r2SCAN+rVV10 predicts that C9H18S2Te in P21 has a bulk modulus of 12 GPa.
DFT-r2SCAN predicts that Ir3Co7 in Amm2, #38 has a bulk modulus of 215 GPa.
DFT-r2SCAN gives Zr3CoS6 in R-3, #148 a bulk modulus of 68 GPa.
DFT-r2SCAN gives Sc3GaO in Cmcm a bulk modulus of 108 GPa.
r2SCAN+U predicts that Ba3V2O7 in I4/mmm has a bulk modulus of 116 GPa.
DFT-r2SCAN gives Co3ZrSi2 in P6/mmm, #191 a bulk modulus of 220 GPa.
Experiment gives MgTa2O6 (P42/mnm) a bulk modulus of 205.8 GPa (powder, high-pressure synchrotron X-ray diffraction). DFT-r2SCAN gives MgTa2O6 in Pmn21 a bulk modulus of 145 GPa.
DFT-r2SCAN predicts that BaScGe in P4/nmm has a bulk modulus of 38 GPa.
DFT-r2SCAN predicts that Hf3Pt2AuZn3 in P-62m has a bulk modulus of 160 GPa.
DFT-r2SCAN gives ordered LaAgGe0.5Si0.5 in P3m1, #156 a bulk modulus of 77 GPa.
DFT-r2SCAN gives SnInZr4N2 in P-6m2, #187 a bulk modulus of 145 GPa.
r2SCAN+rVV10 predicts that N2O3 (dinitrogen trioxide) in P2_12_12_1, #19 has a bulk modulus of 10 GPa.
As measured, FeGe (cubic B20, P213) has a bulk modulus of 130 GPa (295 K, high-pressure synchrotron powder diffraction). DFT-r2SCAN gives FeGe in Pnma a bulk modulus of 131 GPa.
DFT-r2SCAN predicts that MgPd2Pt5 in I4/mmm has a bulk modulus of 216 GPa.
DFT-r2SCAN predicts that Fe9Ta2Hf in R-3m, #166 has a bulk modulus of 182 GPa.
DFT-r2SCAN predicts that Ga2IrRhY2 in Pmc2_1, #26 has a bulk modulus of 122 GPa.